DFT results

K$_{2}$CdBrCl$_{3}$ [Cm, No. 8]; GGA-PBEsol; G$_{Hill}$: 9.17 GPa; isotropic Young's modulus in the Voigt–Reuss–Hill (VRH) scheme: 23.62 GPa; frequency of the highest optical mode at Γ in the computed cell: 234.0 cm^-1; ΔH$_{mix}$ relative to K$_{2}$CdBr$_{4}$ (C2/m) and K$_{2}$CdCl$_{4}$ (C2/m): 4.435 meV/atom; Poisson's ratio ν$_{H}$ in the Hill approximation: 0.288; polycrystalline longitudinal sound velocity: 3.130 km s⁻¹
L12 ScAl$_{3}$; PET-OMAD-S (machine-learned potential); G$_{Hill}$: 62.11 GPa; isotropic Young's modulus in the Voigt–Reuss–Hill (VRH) scheme: 149.1 GPa; elastic constant C$_{11}$: 158.6 GPa; elastic constant C$_{12}$: 44.97 GPa; elastic constant C$_{44}$: 65.94 GPa; frequency of the highest optical mode at Γ in the computed cell: 343.4 cm^-1; vs experiment: shear modulus 68 GPa (L1_2, 298 K), Young's modulus 166 GPa (295 K)
In$_{3}$BSbAs$_{3}$ [Amm2, No. 38]; DFT-LDA; G$_{Hill}$: 32.08 GPa; isotropic Young's modulus in the Voigt–Reuss–Hill (VRH) scheme: 82.68 GPa; Poisson's ratio ν$_{H}$ in the Hill approximation: 0.289; Vickers hardness (empirical model): 4.844 GPa; polycrystalline longitudinal sound velocity: 4.277 km s⁻¹; transverse elastic wave velocity in the polycrystal: 2.332 km s⁻¹
YTiPO [P4/nmm, No. 129]; SevenNet-l3i5 (machine-learned potential); G$_{Hill}$: 34.76 GPa; isotropic Young's modulus in the Voigt–Reuss–Hill (VRH) scheme: 92.45 GPa; elastic constant C$_{11}$: 134.7 GPa; elastic constant C$_{12}$: 72.42 GPa; elastic constant C$_{13}$: 62.44 GPa; elastic constant C$_{33}$: 151.3 GPa